DFT results

Task: estimate the DFT-HSE06 result for RbAcSe2 in R-3m.
Answer: calculated min. direct gap 3.52 eV, calculated band gap in the presence of spin-orbit coupling 3.11 eV and calculated direct gap Eg,dir with spin-orbit coupling included 3.31 eV

Q: What does DFT-HSE06 give for SrSnF6 in P312?
A: The calculated min. direct gap is 8.06 eV, the calculated band gap in the presence of spin-orbit coupling is 8.03 eV and the calculated direct gap Eg,dir with spin-orbit coupling included is 8.05 eV.

Task: estimate the DFT-HSE06 result for KPuO4 in C2/c.
Answer: calculated min. direct gap 3.29 eV

Task: estimate the DFT-HSE06 result for TlPm(SeO3)2 in C2/c (remark: 4f levels left out).
Answer: calculated min. direct gap 4.83 eV, calculated band gap in the presence of spin-orbit coupling 4.73 eV and calculated direct gap Eg,dir with spin-orbit coupling included 4.75 eV

Task: estimate the r²SCAN+rVV10 result for Al2SiTe in I-42d.
Answer: calculated min. direct gap 1.23 eV and calculated band gap in the presence of spin-orbit coupling 1.11 eV

Task: estimate the DFT-HSE06 result for Na3LaU2N6 in C2/m.
Answer: calculated min. direct gap 2.33 eV, calculated band gap in the presence of spin-orbit coupling 1.99 eV and calculated direct gap Eg,dir with spin-orbit coupling included 2.10 eV

Q: What does r²SCAN+rVV10 give for C4H8CdO6 in P21/c?
A: The calculated min. direct gap is 5.04 eV.

Task: estimate the DFT-HSE06 result for SrNiScSe3 in Cmcm.
Answer: calculated min. direct gap 1.09 eV

Q: What does DFT-HSE06 give for C3H6N2O2S in P21/c?
A: The calculated min. direct gap is 5.24 eV and the calculated band gap in the presence of spin-orbit coupling is 5.20 eV.

Task: estimate the DFT-HSE06 result for C17H8Br2O3 in C2/c.
Answer: calculated min. direct gap 2.92 eV and calculated band gap in the presence of spin-orbit coupling 2.92 eV

Task: estimate the DFT-HSE06 result for U3Pd3Sb4 in I-43d.
Answer: calculated min. direct gap 1.14 eV

Task: estimate the DFT-HSE06 result for C2HK5N4 in P4/ncc.
Answer: calculated min. direct gap 5.27 eV and calculated band gap in the presence of spin-orbit coupling 5.27 eV

Q: What does DFT-HSE06 give for MnMoN2 in P63/mmc?
A: The calculated min. direct gap is 1.74 eV.

Q: What does GW (G0W0@r²SCAN) give for Tl2HgSnSe4 in I-42m?
A: The calculated min. direct gap is 1.53 eV, the quasiparticle weight at the valence band maximum is 0.77, the Z_CBM is 0.79, the calculated band gap in the presence of spin-orbit coupling is 1.30 eV and the calculated direct gap Eg,dir with spin-orbit coupling included is 1.30 eV.
Experiment gives it a band gap of 1.26 eV.

Q: What does DFT-r2SCAN give for NaYbIrH6 in F-43m?
A: The calculated min. direct gap is 0.07 eV and the calculated band gap in the presence of spin-orbit coupling is 0.00 eV.

Task: estimate the DFT-HSE06 result for AgHgF3 in R3c.
Answer: calculated min. direct gap 1.65 eV, calculated band gap in the presence of spin-orbit coupling 1.48 eV and calculated direct gap Eg,dir with spin-orbit coupling included 1.48 eV